{"compound": "FeSe", "space_group": "P6_3/mmc, #194", "expt.": "formation enthalpy -75 kJ/mol (NiAs type, 298 K)", "method": "PET-OMat-S (machine-learned potential)", "remark": "doubtful: it includes the strain energy of another functional's geometry", "heat of formation [eV/atom]": -0.03}
{"compound": "Sc3AlO6", "space_group": "R32", "method": "SevenNet-l3i5 (machine-learned potential)", "elastic constant C44 [GPa]": 83.87, "Voigt-Reuss-Hill Poisson ratio ν_VRH": 0.300, "polycrystalline P-wave velocity [km/s]": 8.703, "isotropic aggregate VS [km/s]": 4.649, "Debye temperature from elastic wave velocities [K]": 692.7}
{"compound": "Li8O6Ta", "space_group": "R-3, #148", "method": "WC", "remark": "doubtful", "density of states within about 0.4 eV of the Fermi energy [states/eV per atom]": 0.285}
{"compound": "As2GaIn2Sb", "space_group": "I-4m2, #119", "method": "PET-MAD-S 1.6+D3(BJ) (machine-learned potential)", "heat of formation [eV/atom]": -0.29}
{"compound": "t-HfO2", "method": "DFT (PBE)", "remark": "doubtful", "directionally averaged hole effective mass (harmonic mean) [m_e]": 1.232}
{"compound": "Fe2Ni", "space_group": "C2/m", "system": "-0.5% biaxial strain in the (001) plane", "method": "DFT (PBEsol)", "V/N [Å³ per atom]": 10.8}
{"compound": "Zn8S5Se3", "space_group": "P3m1", "system": "+1% biaxial strain in the (0001) plane", "method": "r2SCAN meta-GGA", "directionally averaged hole effective mass (harmonic mean) [m_e]": 0.460, "E(ε) − E(0) [meV/atom]": 1.781, "⟨σ∥⟩ (tension positive) [GPa]": 1.432}
{"compound": "TiO2", "space_group": "P42/nmc", "system": "on the lattice of HfO2", "expt.": "unstrained TiO2 (rutile, P42/mnm): highest zone-centre phonon 24.78 THz (B2g mode, Raman scattering)", "method": "DFT (PBEsol)", "remark": "without LO-TO splitting", "ω_max(Γ) [cm-1]": 577}
{"compound": "Ge2Te5Y2", "space_group": "P-3m1, #164", "system": "-1.5% [1-100] uniaxial strain, lateral dimensions fixed", "method": "DFT-LDA", "directionally averaged hole effective mass (harmonic mean) [m_e]": 0.367, "E(ε) − E(0) [meV/atom]": 1.750, "tension-positive uniaxial stress [GPa]": -1.286}
{"compound": "PtSbSr", "space_group": "P-6m2, #187", "system": "(0001) in-plane biaxial strain of +1.5%, no out-of-plane cell relaxation", "method": "PBE+SOC", "density of states within about 0.2 eV of the Fermi energy [states/eV per atom]": 0.504, "⟨vF⟩ [10⁵ m/s]": 5.792}
{"compound": "FeInO3", "space_group": "P6_3/mmc, #194", "expt.": "a = 3.326, c = 12.191 Å (298 K, synchrotron X-ray powder diffraction)", "method": "DFT-LDA", "unit-cell edge length a [Å]": 3.259, "unit cell dimension c [Å]": 11.77, "density [g/cm³]": 6.708, "average nearest-neighbor distance [Å]": 1.940, "min. O–1NN distance [Å]": 1.882, "distance from O to its farthest first-shell neighbor [Å]": 1.890}
{"compound": "V2SSe3", "space_group": "P3m1", "method": "DFT-LDA", "remark": "doubtful: it includes the strain energy of another functional's geometry", "heat of formation [eV/atom]": -0.81}
{"compound": "Mo2N", "space_group": "R-3m", "system": "on the lattice of Ti2N", "method": "DFT (PBEsol)", "density of states within about 0.2 eV of the Fermi energy [states/eV per atom]": 0.625, "⟨vF⟩ [10⁵ m/s]": 4.671}
{"compound": "ordered Bi2S1.5Te1.5", "system": "2D sheet, in-plane uniaxial ε = +1%, ⊥ shortest lattice translation", "method": "DFT (PBEsol)", "E(ε) − E(0) [meV/atom]": 0.382, "uniaxial stress (tension positive) [N/m]": 0.542}
{"compound": "B1 AlP", "expt.": "AlP (F-43m): density 2.42 g/cm³", "method": "DFT (PBEsol)", "density [g/cm³]": 3.010, "average nearest-neighbor distance [Å]": 2.519, "unit-cell edge length a [Å]": 5.039, "d_min(Al–any atom) [Å]": 2.519}
{"compound": "KS2Sn", "space_group": "R-3m, #166", "system": "[0001] axis strained uniaxially by +1%", "expt.": "unstrained KS2Sn (R-3m): volume 24.89 Å³/atom (diffraction)", "method": "DFT (PBEsol)", "V/N [Å³ per atom]": 24.9}
{"compound": "antiperovskite Yb3SnO", "space_group": "Pm-3m", "expt.": "a = 4.837 Å (diffraction)", "method": "DFT (PBE)", "density [g/cm³]": 10.12, "average nearest-neighbor distance [Å]": 2.573, "unit-cell edge length a [Å]": 4.751, "average distance from the Yb site to its 2 nearest neighbors [Å]": 2.376}
{"compound": "NbO4Ti", "space_group": "I-4m2, #119", "system": "(001) in-plane biaxial strain of +2.4%, no out-of-plane cell relaxation", "method": "vdW-DF", "magnetic moment [μ_B/atom]": 0.11}
{"compound": "RbHg2AsSe", "space_group": "I-4m2", "method": "DFT-LDA", "V/N [Å³ per atom]": 32.3}
{"compound": "HfO8TiZr2", "space_group": "Cm, #8", "system": "[100] axis strained uniaxially by +0.75%", "method": "DFT (PBE)", "E(ε) − E(0) [meV/atom]": 0.228, "tension-positive uniaxial stress [GPa]": 0.798}
{"compound": "ordered Ta0.25Nb0.75O2", "space_group": "C2/m, #12", "system": "under an applied pressure of 10 GPa", "method": "DFT (PBEsol)", "unit-cell edge length a [Å]": 9.880, "unit cell dimension b [Å]": 5.682, "unit cell dimension c [Å]": 4.777, "density [g/cm³]": 7.278, "average nearest-neighbor distance [Å]": 1.982, "min. O–1NN distance [Å]": 1.975}
{"compound": "GeMoSiZr", "space_group": "Pmmm, #47", "system": "under an applied pressure of 3 GPa", "method": "rSCAN", "computed band gap [eV]": 0.00}
{"compound": "ZnFeNiO4", "space_group": "Imma", "system": "+1% biaxial strain in the (100) plane", "method": "DFT (PBE)", "density of states within about 0.4 eV of the Fermi energy [states/eV per atom]": 0.433, "maximum atom-resolved spin moment [Bohr magnetons]": 1.318, "E(ε) − E(0) [meV/atom]": 1.634, "⟨σ∥⟩ (tension positive) [GPa]": 2.653}
{"compound": "Co3S2Sn2", "space_group": "R-3m, #166", "expt.": "volume 15.54 Å³/atom (diffraction)", "method": "DFT-LDA", "V/N [Å³ per atom]": 14.7}
{"compound": "NbSi2Zr", "space_group": "Immm, #71", "method": "PET-OMat-S (machine-learned potential)", "heat of formation [eV/atom]": -0.45}
{"compound": "Al3PSb2", "space_group": "I-4m2", "method": "DFT (PBE)", "V/N [Å³ per atom]": 26.8}
{"compound": "MgSnN2", "space_group": "P3m1", "system": "-2% biaxial strain in the (0001) plane", "method": "DFT (PBE)", "E(ε) − E(0) [meV/atom]": 9.704, "⟨σ∥⟩ (tension positive) [GPa]": -5.445}
{"compound": "ordered TlBr0.5I0.5", "space_group": "P4/mmm, #123", "method": "GW (G₀W₀@LDA)", "computed minimum direct band gap [eV]": 2.466}
{"compound": "Cu3In", "space_group": "Pm-3m, #221", "method": "DFT (PBE)", "elastic constant C44 [GPa]": 58.33, "Voigt-Reuss-Hill Poisson ratio ν_VRH": 0.355, "polycrystalline P-wave velocity [km/s]": 4.222, "isotropic aggregate VS [km/s]": 2.002, "Debye temperature from elastic wave velocities [K]": 275.3}
{"compound": "AlGa3In2N6", "space_group": "Pm, #6", "method": "PBE+D3", "directionally averaged hole effective mass (harmonic mean) [m_e]": 0.282}
{"compound": "Ge4SSeTe2", "system": "2D sheet, +1.6% equibiaxial in-plane strain", "method": "vdW-DF-cx", "CBM depth below vacuum [eV]": 3.75}
{"compound": "Na2O", "space_group": "Pn-3m, #224", "system": "keeping the Ag2O lattice", "method": "PET-OMat-S (machine-learned potential)", "Voigt–Reuss–Hill shear modulus [GPa]": 13.95, "E_VRH [GPa]": 38.64, "elastic constant C11 [GPa]": 62.06, "elastic constant C12 [GPa]": 53.07, "elastic constant C44 [GPa]": 28.37, "Voigt-Reuss-Hill Poisson ratio ν_VRH": 0.385}